DFT results

We ran r²SCAN+D3(BJ) on Bi_Te in ordered ZnS0.75Te0.25 [#38] (substitution level 1/4) and found that its substitution energy E_sub is 2.25 eV. We ran HSE06 on In_Pt (next to 6 Se) in a sheet of ordered PtS0.5Se1.5 (substitution level 1/12) (remark: doubtful: it includes the strain energy of another functional's geometry) and found that its substitution energy E_sub is 1.02 eV. When Zn_Pt (next to 12 Pt) in Pt7Cu [#225] (substitution level 1/28) is calculated with r2SCAN, the cell length a is 7.796 Å, the average distance from the dopant site to its 12 nearest neighbors is 2.728 Å and the ΔV_atom/V_atom is -0.375 %. When the (100) surface of SrMoO4 [Cmcm] (11.4 Å film) is calculated with TASK, the EA is 2.68 eV. We ran PET-MAD-S 1.6 (machine-learned potential) on Hf4Bi3Sb5 [#42] and found that its bulk modulus is 87 GPa. When Cd3Zn3Te3SSe2 [#8] is calculated with HSE06, the mixing energy relative to Cd3Zn3S4Se2 and Cd3Zn3Te4Se2 in the Cm structure is 20.14 meV atom⁻¹. When Ga_i^0 in Mg3Y3Au2Ga [#189] (supercell of 27 atoms) is calculated with HSE06, the density of states N(E) averaged over approximately E_F ± 0.4 eV is 0.450 states/eV per atom. When the Hf2NiZnN (100) surface [#129] (6.8-Å-thick slab) is calculated with r2SCAN, the surface energy γ is 1.87 J m⁻². When the (010) face of scotlandite (PbSO3) (8.0-Å-thick slab) is calculated with HSE06@PBE, the calculated E_g^dir is 3.675 eV. We ran HSEsol on Ti_V in CsCl-type VRu (substitution level 1/16) and found that its density of states N(E) averaged over approximately E_F ± 0.4 eV is 1.017 states/eV per atom. When V_Zn^0 (next to 1 As and 3 Br) in Zn3AsBr2I [#6] (28 atoms per supercell, pure elements as reference) is calculated with PBEsol, the defect formation enthalpy ΔH_f is 2.29 eV. We ran SevenNet-0 (machine-learned potential) on CuGaBr4 [#82] and found that its formation energy per atom is -0.80 eV atom⁻¹. When the YGeBi (001) surface [#63] (8.3-Å-thick slab) is calculated with SevenNet-0 (machine-learned potential), the surface energy γ is 0.47 J m⁻². When CuCd2AlS4 [#82] is calculated with r2SCAN (remark: doubtful: two programs disagree under PBEsol), the volume per atom is 21.6 A^3/atom. When K2SiAsP [Ima2] is calculated with r2SCAN, the bulk modulus is 25 GPa. When Ni substituting for Pt (next to 6 Y) in Y6Pt13Ga4 [Im-3m] (1 in 26) is calculated with r²SCAN+rVV10, the density of states N(E) averaged over approximately E_F ± 0.4 eV is 0.363 states/eV per atom. When V_Ir^0 in IrIn5 [#140] (24-atom simulation cell, Ir-rich chemical potentials) is calculated with TM (remark: doubtful: it includes the strain energy of another functional's geometry), the defect formation enthalpy ΔH_f is 1.46 eV. When Cr_Fe in InFeF3 [#221] (substitution level 1/7) is calculated with PBEsol, the density of states N(E) averaged over approximately E_F ± 0.4 eV is 0.636 states/eV per atom, the DOS spin polarization near E_F is -81.29 %, the net spin magnetisation per cell is 26.05 μ_B and the maximum local spin moment is 3.386 μ_B. When In_Mg (next to 3 Se and 1 Te) in Mg2Cd4Se3Te3 [#8] (substitution level 1/6) is calculated with r²SCAN+D3(BJ) (remark: doubtful: it includes the strain energy of another functional's geometry), the substitution energy E_sub is 2.17 eV. We ran HSE06 on the MnPdS2 (10-10) surface [#166] (5.4-Å-thick slab) (remark: doubtful: it includes the strain energy of another functional's geometry) and found that its surface energy γ is 0.34 J m⁻². When ordered Mg0.5Cd0.5B2 [#47] is calculated with r2SCAN, the volume per atom is 10.3 A^3/atom. When a free-standing 2D crystal of Nb2CSSe [#156] (1 ML) is calculated with HSE06+D3(BJ), the calculated band gap is 0.00 eV. We ran HSE06 on Nb_W (next to 6 Te) in W2Mo2STe7 [#156] (substitution level 1/6) (remark: doubtful: it includes the strain energy of another functional's geometry) and found that its substitution energy E_sub is -1.08 eV. When CuAu-ordered CuInS2 [#115] is calculated with r2SCAN, the formation energy per atom is -0.66 eV atom⁻¹. When CuInS2 (I-42d) is measured, the formation enthalpy is -222 kJ/mol (give or take 0.034, from 902 to 1,110 K, by Knudsen-cell mass spectrometry). We ran MACE-MPA-0 (machine-learned potential) on Sn3SeTe2 [#164] and found that its volume per atom is 30.9 A^3/atom. We ran DD-r²SCANH on CsRb2Ag3AsP [#160] and found that its calculated band gap is 2.33 eV. When NbAg2 [P6/mmm] is calculated with PBEsol, the volume per atom is 16.7 A^3/atom. We ran PBEsol on NiTeO4 [P21/c] and found that its calculated E_gap (HOMO-LUMO) is 0.129 eV. When Cl_S in RhSbS [#198] (25% Cl doping) is calculated with r2SCAN, the calculated largest E_g near the Fermi energy is 0.709 eV and the calculated E_gap (HOMO-LUMO) is 0.000 eV. When Zr_Ti in TiCu2 [#191] (substitution level 1/9) is calculated with r²SCAN+rVV10, the substitution energy E_sub is 0.08 eV. We ran HSE06 on a slab cut parallel to the (100) plane of K2NaScF6 (t ≈ 12 Å, outermost F atoms replaced with Cl) and found that its calculated band gap is 5.80 eV. We ran HSE12s on Sn substituting for Bi in Ba5Bi2O2 [C2/m] (1 in 8) and found that its calculated largest E_g near the Fermi energy is 0.661 eV, its calculated E_gap (HOMO-LUMO) is 0.661 eV, its net spin magnetisation per cell is 1 μ_B and its maximum local spin moment is 0.363 μ_B.